DFT results

Formula; Space group; System; Functional; Remark; Calculated bandgap energy [eV]; measured
Ga₂AlAs₃; Imm2; +0.8% uniaxial deformation along [010]; vdW-DF-C09; -; 0.88; -
Ti₃Cu₃Ga₂B; Amm2; -; PBE; -; 0.00; -
anti-K2NiF4-type Ca₄P₂O; -; -; GLLB-SC; -; 2.76; -
ZnSnO2; P4mm; -; PBE0@PBE; -; 2.90; -
AlBN₂; Cm; -; HSE06@PBE; -; 3.26; -
Pt₃TeO₆; R3; -; PBE; doubtful: the gap is so narrow that the bands may be crossed or inverted; 0.02; -
InScO3; P63/mmc; -; r²SCANh; -; 3.54; -
ordered Nb₀.₂₅Ta₀.₇₅; P4/mmm; lattice fixed to that of NbMo₃; PBE; -; 0.00; -
OsSe₂; Pnnm; -; GW (G₀W₀@PBEsol); -; 0.28; -
ordered Cd₀.₂Mg₀.₈O; I4̄m2; biaxial ε∥ = -2.4%, (001) plane; PBEsol; -; 1.77; -
B₃NP₂; Imm2; +3% (100) biaxial strain, out-of-plane dimension fixed; GFN1-xTB (tight binding); -; 1.98; -
WMo₂Pt₆; C2/m; -0.8% uniaxial deformation along [001]; SCAN; -; 0.00; -
InGaScAlO₆; Cm; -; PBE0; -; 5.36; -
ordered ZnS₀.₅Se₀.₅; P3m1; biaxial ε∥ = +2%, (0001) plane; PW91; -; 1.42; -
ordered Sn₀.₅Ge₀.₅Se₀.₂₅Te₀.₇₅; -; nanosheet, biaxial strain ε∥ = -0.8%; HSE03; doubtful: the step to a band edge, which was taken from another method's bands, may not hold here; 0.41; -
SrO; Fm-3m; on the lattice of BaO; HSE06; -; 3.93; unstrained SrO (phase not stated): band gap = 5.7 eV (indirect, approximate)
KLiTa2O6; Pmm2; -0.8% uniaxial strain along [010]; PBE; -; 2.22; -
Y₂Te₂S; -; nanosheet; r2SCAN; -; 1.00; -
ordered In₀.₅Al₀.₅P; R3m; +2.4% uniaxial deformation along [112̄0]; LDA; -; 0.91; In0.5Al0.5P (alloy, F-43m): smallest direct gap = 2.69 eV (film, 5 K)
NbMoRuCo; Pmmm; biaxial ε∥ = +0.5%, (100) plane; LDA; -; 0.00; -
LuSc₃Ga₂Al₂O₁₂; R3; +2.4% [0001] uniaxial strain, lateral dimensions fixed; r²SCANh; -; 5.62; -
FeCo₃; Pmmm; -; PBE; -; 0.00; -
rhombohedral BN; -; -; GW (G₀W₀@PBE); -; 5.66; optical gap = 5.95 eV (3-layer polytype, 8 K, micro-photoluminescence)
Si₂GeN₄; P2₁/m; -; GFN1-xTB (tight binding); -; 3.69; -
TiGe; F-43m; on the lattice of PbGe; HSE06; -; 0.98; -
GeIn₂S₂Te₂; I4̄m2; -; HSE06; -; 0.00; -
InAlO₃; R32; +0.75% uniaxial deformation along [0001]; r2SCAN; -; 3.23; -
ordered Ba₀.₅Sr₀.₅HfO₃; Imm2; pressure: 5 GPa; LAK; -; 4.77; -
GeSnO4; Cmmm; -; GW (G₀W₀@LDA); -; 2.85; -
ordered Sn₀.₂₅Si₀.₂₅Ge₀.₅; Pmm2; biaxial ε∥ = -1%, (010) plane; r²SCAN0; doubtful: the step to a band edge, which was taken from another method's bands, may not hold here; 1.16; -
Sn₂GeSeTe₂; P3̄m1; under +3.6% shear between [0001] and [11̄00]; PBE0; -; 0.00; -
YbGeBiCl; R3m; -; rev-vdW-DF2; 4f levels left out; 0.58; -